SiC in Pmm2 was studied in GGA-PBEsol, where its cell length a equals 2.794 Å, its cell length b equals 9.999 Å, its c-axis lattice parameter equals 4.517 Å, its crystallographic density D$_x$ equals 3.166 g/cm3, its ⟨d$_{NN}$⟩ equals 1.778 Å and its shortest Si nearest-neighbour distance equals 1.828 Å. Experiment gives SiC (2H wurtzite, P63mc) a density of 3.2 g/cm³ (single crystal, X-ray density, X-ray diffraction).

NbHf$_3$Se$_8$ in Pm$\bar{3}$m (P = 4.5 GPa) was studied in GGA-PBEsol, where its cell length a equals 6.341 Å, its crystallographic density D$_x$ equals 8.209 g/cm3 and its ⟨d$_{NN}$⟩ equals 2.725 Å.

Al4TeSeS2 in P3m1, No. 156 (+2% [11-20] uniaxial strain) was studied in PBE+D3(BJ), where its cell length a equals 3.732 Å, its c-axis lattice parameter equals 16.07 Å, its crystallographic density D$_x$ equals 3.205 g/cm3, its ⟨d$_{NN}$⟩ equals 2.438 Å, its shortest S nearest-neighbour distance equals 2.362 Å and its maximum first-shell bond length around sulfur equals 2.381 Å.

Co$_3$FeB$_4$ in Pm (under uniaxial strain of +1% in the [001] direction) was studied in GGA-PBE, where its cell length a equals 3.931 Å, its cell length b equals 3.023 Å, its c-axis lattice parameter equals 5.265 Å, its crystallographic density D$_x$ equals 7.322 g/cm3, its ⟨d$_{NN}$⟩ equals 1.959 Å and its shortest B nearest-neighbour distance equals 1.822 Å.

Within GGA-PBEsol, gamma-Ca$_2$SiO$_4$ in Pnma (biaxially strained by -1% in the (100) plane) is found to have a cell length a of 11.32 Å, a cell length b of 6.660 Å, a c-axis lattice parameter of 5.020 Å, a crystallographic density D$_x$ of 3.023 g/cm3, a ⟨d$_{NN}$⟩ of 1.831 Å and a shortest Si nearest-neighbour distance of 1.632 Å. Experiment gives Ca2SiO4 (Pnma) a = 11.211, b = 6.753, c = 5.074 Å (diffraction, on the paper's own axes). Experiment gives unstrained Ca2SiO4 (γ, olivine type, Pnma) a density of 2.94 g/cm³.

Within GGA-PBEsol, ordered ZnS$_{0.75}$Se$_{0.25}$ in Pm is found to have a cell length a of 6.292 Å, a cell length b of 3.832 Å, a c-axis lattice parameter of 6.639 Å, a crystallographic density D$_x$ of 4.530 g/cm3, a ⟨d$_{NN}$⟩ of 2.332 Å and a ∠(a, c) of the conventional cell of 90.02 degrees.

SrPtIn2 in Cmcm was studied in GGA-PBE, where its cell length a equals 4.536 Å, its cell length b equals 11.09 Å, its c-axis lattice parameter equals 8.017 Å, its crystallographic density D$_x$ equals 8.437 g/cm3, its ⟨d$_{NN}$⟩ equals 2.896 Å and its shortest In nearest-neighbour distance equals 2.819 Å. Experiment gives it a = 4.475, b = 10.91, c = 7.876 Å (powder, X-ray diffraction, on the paper's own axes).

Within GGA-PBEsol, SnSi$_2$Ge$_3$ in P3m1 (under uniaxial strain of +2.4% in the [1$\bar{1}$00] direction) is found to have a cell length a of 4.120 Å, a c-axis lattice parameter of 9.948 Å, a crystallographic density D$_x$ of 4.530 g/cm3, a ⟨d$_{NN}$⟩ of 2.458 Å, a shortest Ge nearest-neighbour distance of 2.393 Å and a maximum first-shell bond length around germanium of 2.572 Å.